Simulation summary

formula	space group	case	functional	remark	result	expt.
monoclinic MgCd2Se2Te	Cm	-	HSE06 hybrid DFT	-	computed energy gap 1.60 eV	-
rhombohedral GaGeSb	R-3m	-	SG4	-	volume per atom 26.5 A^3/atom	-
monoclinic BaBiO3	C2/m	+2% biaxial strain in the (001) plane	SevenNet-l3i5 (machine-learned potential)	-	volume per atom 17.6 A^3/atom	unstrained BaBiO3 (C2/m): volume 16.42 Å³/atom (diffraction)
Ru3Al2Sn	P-3m1	-	DFT (PBEsol)	without LO-TO splitting	highest Γ-point phonon frequency 302 1/cm	-